At the PBEsol level, Pd₂TeSeS₂ (P1) (P1 chemical order, 56% hetero-pairs) shows a volume of 21 Å³ per atom. According to PBEsol, ZrSnSe₂S₂ (P4̄) (+1.6% equibiaxial strain in (110)) has a volume of 29 Å³ per atom. According to BEEF-vdW, antiperovskite La₃InO (Pm3̄m) has a volume of 27 Å³ per atom. According to r2SCAN, LaAg2Pb2 (I4/mmm) has a volume of 27 Å³ per atom. According to MACE-MPA-0 (machine-learned potential), Sc₂ZrO (P6₃/mmc) has a volume of 17 Å³ per atom. At the MACE-MPA-0 (machine-learned potential) level, Ca₃Cd (Cmcm) shows a volume of 36 Å³ per atom. At the GFN1-xTB (tight binding) level, In5Ga2AlN8 (P3m1) shows a volume of 15 Å³ per atom. According to PBEsol, In₃Ga₄Sb₃As₄ (R3m) (-2% equibiaxial strain in (101̄0)) has a volume of 27 Å³ per atom. According to WC, MgCdCu3Al (P63mc) has a volume of 14 Å³ per atom. At the r2SCAN level, PdAu₆In₂ (C2/m) shows a volume of 18 Å³ per atom. At the r2SCAN+D3(BJ) level, nevskite (BiSe) shows a volume of 30 Å³ per atom. Experiment gives BiSe (Fm-3m) a volume of 26.87 Å³/atom (diffraction). At the PET-MAD-S 1.6 (machine-learned potential) level, ScHf3C2Te2 (P-3m1) (P-3m1 order with 0% unlike pairs) shows a volume of 18 Å³ per atom. At the HSE06 level, Y2IrCu3 (R-3m) shows a volume of 17 Å³ per atom. According to PET-OMat-S (machine-learned potential), Ta4V6SnSi (P-3m1) has a volume of 15 Å³ per atom. According to PBEsol, HfTa₂VO₈ (C222) (pressure: 6 GPa) has a volume of 12 Å³ per atom. At the B3PW91 level, CdHfN₂ (P3m1) shows a volume of 14 Å³ per atom. According to PBEsol, InFeIr₂ (Fm3̄m) has a volume of 15 Å³ per atom. According to PBEsol, CdZn₃Se₂Te₂ (Pmm2) has a volume of 27 Å³ per atom. At the r2SCAN level, Pd5PtC2 (C2) shows a volume of 13 Å³ per atom. According to rev-vdW-DF2, RuBi₄Br₂ (I4/m) (+1% equibiaxial strain in (110)) (remark: doubtful: the cells may differ in a second way, such as a distortion that only some of them made, so their differences needn't come from the stated change) has a volume of 32 Å³ per atom. According to PBEsol, Li2Ti3TaO8 (P4332) has a volume of 11 Å³ per atom. According to MACE-MPA-0 (machine-learned potential), CoPt₂Pd₂ (I4/mmm) has a volume of 15 Å³ per atom. According to PBEsol, Co₄NiCu₃ (R3̄m) has a volume of 11 Å³ per atom. According to PET-OMat-S (machine-learned potential), RbAg₂PS₄ (I4̄2m) has a volume of 24 Å³ per atom. At the r2SCAN level, Cs2GeTe2 (Ibam) shows a volume of 47 Å³ per atom. According to GFN1-xTB (tight binding), Al₆GaP₄As₃ (R3m) has a volume of 22 Å³ per atom. According to CHGNet 0.3.0 (machine-learned potential), rhombohedral LaAlO₃ has a volume of 11 Å³ per atom. When it is measured, the volume is 10.85 Å³/atom (diffraction). At the r2SCAN level, Cd₇Se₃Te₄ (R3m) shows a volume of 32 Å³ per atom. At the PBEsol level, In₅Ga₃As₈ (Pmm2) (Pmm2 chemical order, 38% hetero-pairs) shows a volume of 26 Å³ per atom. According to PET-OMAD-S (machine-learned potential), Cs₃Na₆SbAs₂O₁₂ (I222) has a volume of 17 Å³ per atom. According to PBEsol, HfFe2O (Cmmm) (spins parallel) has a volume of 13 Å³ per atom. At the r2SCAN level, Ti₈Pt (I4/mmm) shows a volume of 17 Å³ per atom.